* K4P3I3 (space group Cm): HSE06@PBE theoretical Eg 2.68 eV
* NaVOH3 (space group P-1): DFT-r2SCAN (remark: not the ground state) magnetization M 0.17 Bohr magnetons per atom
* NbRuB (space group P-62m), -3% uniaxial strain along [11-20]: DFT-PBE (remark: doubtful) total energy per atom referenced to zero strain 12.30 meV/atom
* Ti₅HfCN₅ (space group Cm), -1% uniaxial strain along [100]: PET-MAD-S 1.6 (machine-learned potential) volume 10.0 Å3/atom
* KCuH₃ (space group I4/mcm), +1.2% uniaxial strain along [110]: DFT-PBEsol (remark: doubtful: the cells may differ in a second way, such as a distortion that only some of them made, so their differences needn't come from the stated change) ⟨dNN⟩ 1.819 Å
* Ga₂AlP₃ (space group Imm2): GFN1-xTB (tight binding) volume 22.1 Å3/atom
* NiAs-type chromium monotelluride (space group P6₃/mmc), -2% biaxial strain in the (0001) plane: DFT-PBEsol volume 20.3 Å3/atom [experiment: unstrained CrTe (P63/mmc): volume 21.31 Å³/atom (diffraction)]
* Pd₃Pt (space group Pm-3m), on the lattice of Fe3Pt: DFT-PBE ⟨dNN⟩ 2.641 Å, Pd-site bond length averaged over the 12 nearest neighbours 2.641 Å
* MnCoPtNi (space group Pmmm): MACE-MPA-0 (machine-learned potential) (remark: without LO-TO splitting) top zone-centre optical mode 245 cm-1
* CdZnSeTe (space group P3m1), +3% biaxial strain in the (10-10) plane, other dimensions held: DFT-HSE06 theoretical direct band gap 1.251 eV
* Ni (space group Fm-3m): DFT-PBE electronic density of states near the Fermi level (within about 0.2 eV) 1.688 states/eV per atom, Fermi-surface average of vF 2.818 10⁵ m/s, spin polarization near the Fermi level -79.31 %, maximum site-projected spin moment 0.683 Bohr magnetons [experiment: ordered moment 0.6 μB (for Ni, reduced to saturation at 0 K)]
* GeSi2O6 (space group C2): PBEsol+D3(BJ) (remark: doubtful) hole effective mass (harmonic mean over directions) 3.361 m₀